Computed values

* CuMoO4-III: DFT (r2SCAN) average volume per atom 11.1 Å³/atom; vs expt.: volume = 11.13 Å³/atom (diffraction)
* delafossite LuAgO2 (R-3m): r2SCAN+rVV10 average volume per atom 15.4 Å³/atom
* Ba3MgS3Cl2 (P63/mcm, no. 193): DFT (r2SCAN) average volume per atom 26.0 Å³/atom
* γ-Ge3N4: r2SCAN+rVV10 average volume per atom 9.8 Å³/atom
* KSc4Ru2Te (Cmcm, no. 63): DFT (PBE) average volume per atom 24.0 Å³/atom
* schafarzikite-type ZnSb2O4: r2SCAN+D4 average volume per atom 15.3 Å³/atom; vs expt.: volume = 15.28 Å³/atom (diffraction)
* SmNiSb (P63/mmc): DFT (r2SCAN) average volume per atom 22.0 Å³/atom
* LiYPtSn (F-43m, no. 216): DFT (r2SCAN) average volume per atom 18.8 Å³/atom
* TaW (P4/nmm, no. 129): DFT (PBE) average volume per atom 17.1 Å³/atom
* Ti4CH3 (R-3m): r2SCAN+rVV10 average volume per atom 9.5 Å³/atom
* CaHPO4 (C2): DFT (PBEsol) average volume per atom 10.8 Å³/atom; vs expt.: CaHPO4 (P1): volume = 11.05 Å³/atom (diffraction)
* SrCu2SiSe4 (Ama2): r2SCAN+rVV10 average volume per atom 22.9 Å³/atom
* cubic double perovskite Sr2AlSbO6: DFT (r2SCAN) average volume per atom 11.7 Å³/atom
* GdIrSb (Pnma, no. 62): DFT (r2SCAN) average volume per atom 21.6 Å³/atom
* InOCl (P4/nmm, no. 129): DFT (r2SCAN) average volume per atom 23.8 Å³/atom
* ordered Mg0.25Cd0.75Te (P-43m, no. 215): r2SCAN+rVV10 average volume per atom 34.2 Å³/atom
* Sm2Bi4O9 (Ibam): DFT-LDA average volume per atom 16.2 Å³/atom
* PbCdI3 (P-31m, no. 162): r2SCAN+rVV10 average volume per atom 40.6 Å³/atom
* CsYCdSe3 (Cmcm, no. 63): DFT (r2SCAN) average volume per atom 32.1 Å³/atom; vs expt.: volume = 30.91 Å³/atom (153 K, diffraction)
* Nd2NiCuC4 (Pmm2, no. 25): DFT (r2SCAN) average volume per atom 13.5 Å³/atom
* La2W3O12 (C2/c): DFT (r2SCAN) average volume per atom 15.2 Å³/atom
* Lu3SbS6 (C2/c, no. 15): r2SCAN+rVV10 average volume per atom 24.4 Å³/atom
* ThZnPN (P4/nmm, no. 129): DFT (r2SCAN) average volume per atom 18.0 Å³/atom
* Mg3Ti3CdC2 (R3m, no. 160): DFT (r2SCAN) average volume per atom 16.2 Å³/atom